Q: What does a Pourbaix diagram (r²SCAN+U, with tabulated energies of ions and oxides) give for wulfenite (PbMoO4) (I41/a) (pH: 5 9, window: concentration)?
A: The highest energy above the Pourbaix hull in the window pH 5 to 9, 0.6 V to 1 V is 0.00 eV/atom, the peak dissolved plus gaseous atom fraction on an O- and H-free basis for 5 ≤ pH ≤ 9 and 0.6 ≤ E ≤ 1 V is 0.0 %, the volume of O-bearing solid decomposition products relative to the original material where it is least stable (pH 5 to 9, 0.6 to 1 V) is 0.0 and the decimal logarithm of the peak solubility in mol/kg for 5 ≤ pH ≤ 9 and 0.6 V ≤ E ≤ 1 V is -7.5.